With r2SCANh, we obtain for Ni2NbSn [Fm-3m] a Debye temperature of 335 K. In the lab, it shows a Debye temperature of 208 K (calorimetric, low-temperature specific heat).